formula; space group; case; method; remark; result; lab value
WFeSr4O8; Cmmm; -; PBE+U; -; "length of lattice vector a 5.720 Å; b-axis length 12.66 Å; lattice constant c 5.738 Å"; -
lanthanum indate; R-3c; -; DFT-PBEsol; -; "length of lattice vector a 5.885 Å; lattice constant c 13.95 Å; ρ 7.184 g/cc; average nearest-neighbour interatomic distance 2.185 Å; shortest distance between indium and a neighbouring atom 2.150 Å"; -
PtHfS4; P2/m; biaxial ε∥ = -2.4%, (100) plane; PBE+D3(BJ); -; "length of lattice vector a 5.748 Å; b-axis length 3.503 Å; lattice constant c 5.720 Å; ρ 7.241 g/cc; average nearest-neighbour interatomic distance 2.432 Å; shortest center-to-vertex distance in the S coordination polyhedron 2.404 Å"; -
Na4TeO5; P-1; biaxial ε∥ = -1.2%, (100) plane; DFT-PBE; -; "length of lattice vector a 5.788 Å; b-axis length 5.746 Å; lattice constant c 8.529 Å; ρ 3.954 g/cc; average nearest-neighbour interatomic distance 2.109 Å; shortest center-to-vertex distance in the Na coordination polyhedron 2.303 Å"; Na4TeO5 (P-1): a = 5.563, b = 5.714, c = 8.462 Å (on the paper's own axes)
KLaTi2O6; Amm2; +1% biaxial strain in the (001) plane; DFT-PBEsol; -; "length of lattice vector a 7.879 Å; b-axis length 5.550 Å; lattice constant c 5.459 Å; ρ 5.144 g/cc; average nearest-neighbour interatomic distance 2.085 Å; shortest center-to-vertex distance in the O coordination polyhedron 1.917 Å"; -
SnNi4MnLa; P63/mmc; -; DFT-PBE; -; "length of lattice vector a 4.988 Å; lattice constant c 20.14 Å"; -
AlIn3N4; Pm; -; DFT-PBEsol; -; "length of lattice vector a 5.547 Å; b-axis length 3.413 Å; lattice constant c 5.953 Å; ρ 6.299 g/cc; average nearest-neighbour interatomic distance 2.020 Å; lattice angle β of the conventional cell 90.24 degrees"; -
InAu3; Pmmn; -; DFT-PBEsol; -; "length of lattice vector a 4.707 Å; b-axis length 5.911 Å; lattice constant c 5.144 Å; ρ 16.38 g/cc; average nearest-neighbour interatomic distance 2.905 Å; shortest center-to-vertex distance in the In coordination polyhedron 2.902 Å"; a = 4.746, b = 5.864, c = 5.168 Å (X-ray diffraction, on the paper's own axes)
CuBiSeCl2; Cmcm; +0.8% biaxial strain in the (001) plane; r²SCAN+D3(BJ); -; "length of lattice vector a 4.134 Å; b-axis length 12.81 Å; lattice constant c 8.639 Å; ρ 6.134 g/cc; average nearest-neighbour interatomic distance 2.607 Å; shortest center-to-vertex distance in the Cl coordination polyhedron 2.799 Å"; -
Al2Sc3N5; R-3m; biaxial ε∥ = -1.5%, (0001) plane; DFT-PBE; -; "length of lattice vector a 3.034 Å; lattice constant c 37.86 Å; ρ 4.274 g/cc; average nearest-neighbour interatomic distance 2.145 Å; shortest center-to-vertex distance in the Al coordination polyhedron 2.085 Å; maximum first-shell bond length around aluminum 2.107 Å"; -
PdSeS; P21/c; biaxial ε∥ = -0.8%, (010) plane; DFT-PBEsol; -; "length of lattice vector a 5.624 Å; b-axis length 7.805 Å; lattice constant c 5.531 Å; ρ 5.949 g/cc; average nearest-neighbour interatomic distance 2.273 Å; shortest center-to-vertex distance in the Pd coordination polyhedron 2.323 Å"; -
Mo2W2S3Se5; P3m1; -; PBE+D3(BJ); -; "length of lattice vector a 3.230 Å; lattice constant c 25.04 Å; ρ 7.712 g/cc; average nearest-neighbour interatomic distance 2.470 Å; shortest center-to-vertex distance in the W coordination polyhedron 2.416 Å; maximum first-shell bond length around tungsten 2.534 Å"; -
LaSrRbTeO6; F-43m; biaxial ε∥ = +0.8%, (111) plane; DFT-PBE; doubtful: the cells may differ in a second way, such as a distortion that only some of them made, so their differences needn't come from the stated change; "length of lattice vector a 8.638 Å; ρ 5.520 g/cc; average nearest-neighbour interatomic distance 2.183 Å; shortest center-to-vertex distance in the O coordination polyhedron 1.953 Å; maximum first-shell bond length around oxygen 1.968 Å; (111) out-of-plane strain -1.071 %"; -
Ge2SbGaTe5; P3m1; biaxial ε∥ = +1.2%, (0001) plane; rev-vdW-DF2; -; "length of lattice vector a 4.245 Å; lattice constant c 16.53 Å; ρ 6.273 g/cc; average nearest-neighbour interatomic distance 2.940 Å; shortest center-to-vertex distance in the Ga coordination polyhedron 2.800 Å; maximum first-shell bond length around gallium 3.100 Å"; -
Mn2Na3F7; I4/mmm; -; PBE+U; -; "length of lattice vector a 4.202 Å; lattice constant c 20.22 Å"; -
ZrHf4C5; R-3m; -; DFT-PBEsol; -; "length of lattice vector a 3.266 Å; lattice constant c 39.99 Å; ρ 11.67 g/cc; average nearest-neighbour interatomic distance 2.306 Å; shortest center-to-vertex distance in the Hf coordination polyhedron 2.302 Å; maximum first-shell bond length around hafnium 2.306 Å"; -
ZnPb2S2Te; I4mm; -; DFT-PBE; -; "length of lattice vector a 4.077 Å; lattice constant c 21.00 Å; ρ 6.388 g/cc; average nearest-neighbour interatomic distance 2.742 Å; shortest center-to-vertex distance in the S coordination polyhedron 2.287 Å; maximum first-shell bond length around sulfur 3.004 Å"; -
InVLu; Fmm2; biaxial ε∥ = +0.75%, (010) plane; DFT-PBEsol; -; "length of lattice vector a 4.850 Å; b-axis length 4.810 Å; lattice constant c 10.71 Å; ρ 9.059 g/cc; average nearest-neighbour interatomic distance 2.894 Å; shortest center-to-vertex distance in the Lu coordination polyhedron 2.963 Å"; -
Ag2SrSi2; I4/mmm; biaxial ε∥ = -1%, (001) plane; DFT-PBEsol; -; "length of lattice vector a 4.297 Å; lattice constant c 10.46 Å; ρ 6.182 g/cc; average nearest-neighbour interatomic distance 2.621 Å; shortest center-to-vertex distance in the Sr coordination polyhedron 3.255 Å; maximum first-shell bond length around strontium 3.385 Å"; "unstrained Ag2SrSi2 (I4/mmm): a = 4.383, c = 10.464 Å (X-ray powder diffraction); unstrained Ag2SrSi2 (ThCr2Si2 type, I4/mmm): density = 5.94 g/cm³ (X-ray density, X-ray diffraction)"
VNa2GeO5; P4/nmm; -; PBE+U; -; "length of lattice vector a 6.675 Å; lattice constant c 5.270 Å"; -
AlAuI4; R-3m; -; PBE+D3(BJ); -; "length of lattice vector a 4.092 Å; lattice constant c 38.48 Å; ρ 6.532 g/cc; average nearest-neighbour interatomic distance 2.900 Å"; -
Pb3Pd8Si; P-6m2; at 4 GPa; DFT-r2SCAN; -; "length of lattice vector a 4.497 Å; lattice constant c 11.52 Å; ρ 12.35 g/cc; average nearest-neighbour interatomic distance 2.612 Å; shortest center-to-vertex distance in the Pb coordination polyhedron 2.597 Å; maximum first-shell bond length around lead 3.066 Å"; -
ScLaMgO4; I4mm; at 8 GPa; DFT-PBEsol; -; "length of lattice vector a 3.732 Å; lattice constant c 11.57 Å; ρ 5.610 g/cc; average nearest-neighbour interatomic distance 1.958 Å; shortest center-to-vertex distance in the Sc coordination polyhedron 2.019 Å; maximum first-shell bond length around scandium 2.019 Å"; -
GaBNAs; R3m; at 2 GPa; DFT-r2SCAN; -; "length of lattice vector a 3.001 Å; lattice constant c 40.30 Å; ρ 5.373 g/cc; average nearest-neighbour interatomic distance 1.905 Å; first-shell ⟨d⟩ at the Ga site 1.919 Å"; -